Computed values

According to LDA, Rb4Se3S in P3m1 has an E_form of -1.0 eV/atom.
At the r2SCAN level, KTlGeCl6 in F-43m (remark: without LO-TO splitting) shows an ω_max(Γ) of 314 1/cm.
At the r2SCAN level, K2Li2SnTe4 in Fmm2 shows an electron band mass of 0.48 mₑ.
According to PET-OMat-S+D3(BJ) (machine-learned potential), Al3AsSb2 in I-4m2 has a stiffness matrix element C44 of 41.52 GPa, a Voigt-Reuss-Hill Poisson ratio ν_VRH of 0.275, an empirical Vickers hardness estimate of 4.823 GPa, an aggregate compressional wave velocity VP of 5.000 km/s, a polycrystalline transverse sound velocity of 2.788 km/s and a ΘD (elastic) of 308.4 K.
At the PBEsol level, LiTaOsGe in F-43m shows a static relative permittivity of 36.
At the PBEsol level, SiGe2S6 in Fdd2 shows a lowest zone-center optical phonon frequency (negative if imaginary) of 32.26 1/cm, an ε∞ (isotropic average) of 4.639 and a direction-averaged n(0) of 2.154.
At the HSEsol level, CaRhN in P4/mmm shows a mean atomic volume of 16 A^3/atom.
According to r2SCAN, Ca2Cu2PAs in P-6m2 (+0.8% [1-100] uniaxial strain) has a lowest zone-center optical phonon frequency (negative if imaginary) of 90.47 1/cm.
At the PBEsol level, AlSb in P42/mnm shows a mean atomic volume of 31 A^3/atom. In experiments on AlSb (F-43m), the volume is 28.86 Å³/atom (diffraction).
At the HSE06 level, RbOsF6 in R-3 (remark: without LO-TO splitting) shows an ω_max(Γ) of 694 1/cm.
At the r2SCAN level, Zn5S4Te in R3m (pressure: 3 GPa) shows a lowest zone-center optical phonon frequency (negative if imaginary) of 35.85 1/cm.
According to r2SCAN, Rb2RuClBr5 in I4mm (on the lattice of Cs2RuClBr5) has a highest spin moment of any atom of 1.491 Bohr magnetons.